Calculated properties

ordered Mg0.5Zn0.5Se0.75Te0.25 (C2, monoclinic) | r2SCAN | mean atomic volume 26.0 Å^3/atom
ordered Mg0.2Hg0.8S0.2Te0.8 (I-4m2, tetragonal), pressure: 3 GPa | r2SCAN | mean atomic volume 31.1 Å^3/atom
TaMoCN (Pmm2) | LDA | mean atomic volume 10.2 Å^3/atom
D019 Fe3Ga (P63/mmc, hexagonal) | HSE06 (remark: doubtful) | mean atomic volume 13.1 Å^3/atom; vs expt.: Fe3Ga (Pm-3m): volume 12.67 Å³/atom (diffraction)